Computed values

Within r2SCAN meta-GGA, CuNiF<sub>4</sub> in P2<sub>1</sub>/c is found to have an incompressibility of 123 GPa.

GdFeO3-type YVO<sub>3</sub> was studied in r2SCAN+U, where its mass density equals 5.53 g/cm³ and its energy relative to the most stable decomposition products equals -50 meV/atom.

Within DD-r2SCANH, ferroelectric KH<sub>2</sub>PO<sub>4</sub> is found to have a theoretical VBM–CBM gap of 10.29 eV. When KH2PO4 (tetragonal paraelectric, I-42d) is measured, the band gap is 7.6 eV.

Ca<sub>2</sub>CuZn<sub>2</sub>P<sub>3</sub> in P6<sub>3</sub>/mmc was studied in r2SCAN meta-GGA, where its formation energy from the elements equals -0.91 eV atom⁻¹.